First-principles data

When rhombohedral V<sub>2</sub>CO (R-3m, rhombohedral) is calculated with PBEsol, the D(E) averaged from about 0.2 eV below to about 0.2 eV above E<sub>F</sub> is 0.532 states/eV per atom and the average electron speed at the Fermi level is 4.018 10⁵ m/s.

We ran LDA on hexagonal SiC (P6<sub>3</sub>/mmc, hexagonal) and found that its mean atomic volume is 8 A^3/atom. When SiC (R3m) is measured, the volume is 10.35 Å³/atom (diffraction).

When KMgP (P4/nmm) (-4.5% biaxial strain in the (110) plane) is calculated with GW (G0W0@PBE), the calculated E<sub>g</sub> is 3.1 eV.

When rhombohedral Cs<sub>6</sub>OBr<sub>4</sub> (R-3c, rhombohedral) is calculated with r2SCAN, the mass density is 3.921 g cm⁻³, the average nearest-neighbor distance is 3.174 Å, the cell length a is 13.77 Å, the c-axis length is 17.54 Å and the mean first-shell distance ⟨R⟩ for the Cs site is 2.891 Å.